Computed values

- Al2GaN3 (I4/mmm): DFT (PBEsol) (remark: without LO-TO splitting) ω_max(Γ) 708 1/cm
- GaBP2 (#115): DFT-LDA (remark: without LO-TO splitting) ω_max(Γ) 680 1/cm
- Cu2ZnGeTe4 (I-42m): PET-OMAD-S (machine-learned potential) (remark: without LO-TO splitting) ω_max(Γ) 219 1/cm
- Zr2VN3 (#139): MACE-MPA-0 (machine-learned potential) (remark: not the ground state; without LO-TO splitting) ω_max(Γ) 573 1/cm
- delafossite GaAgO2 (#166): DFT (PBEsol) (remark: without LO-TO splitting) ω_max(Γ) 653 1/cm [experimental value: highest zone-centre phonon = 674 cm⁻¹ (3-layer polytype, powder, Raman)]
- AlNbTiC (#187): r2SCAN meta-GGA (remark: without LO-TO splitting) ω_max(Γ) 644 1/cm
- rock salt SnSe: DFT-LDA (remark: without LO-TO splitting) ω_max(Γ) 46 1/cm
- A15 V3Si: PET-OMAD-S (machine-learned potential) (remark: without LO-TO splitting) ω_max(Γ) 353 1/cm
- Ga2AlNP2 (Imm2): DFT (PBEsol) (remark: without LO-TO splitting) ω_max(Γ) 528 1/cm
- L10 ZnPt, at 2.5 GPa: optB88-vdW (remark: without LO-TO splitting) ω_max(Γ) 197 1/cm
- BaSi (#63): DFT (PBEsol) (remark: without LO-TO splitting) ω_max(Γ) 348 1/cm
- SnPb2STe2 (#164): PET-OMAD-S (machine-learned potential) (remark: without LO-TO splitting) ω_max(Γ) 176 1/cm